{"formula": "cesium gold sulfide CsAu3S2", "sg": "P-3m1", "xc": "PBEsol", "theoretical energy band gap [eV]": 1.72}
{"formula": "zircon-type lutetium phosphate", "xc": "HSE06", "theoretical energy band gap [eV]": 7.99, "lab value": "optical gap = 8.6 eV (host exciton creation energy)"}
{"formula": "sodium iodide", "sg": "Fm-3m", "xc": "HSE06@PBE", "theoretical energy band gap [eV]": 4.64, "lab value": "band gap = 5.8 eV"}
{"formula": "CsCl-type RuSi", "sg": "Pm-3m", "xc": "PW91", "theoretical energy band gap [eV]": 0.00, "lab value": "RuSi (P213): band gap = 0.31 eV (activated resistivity)"}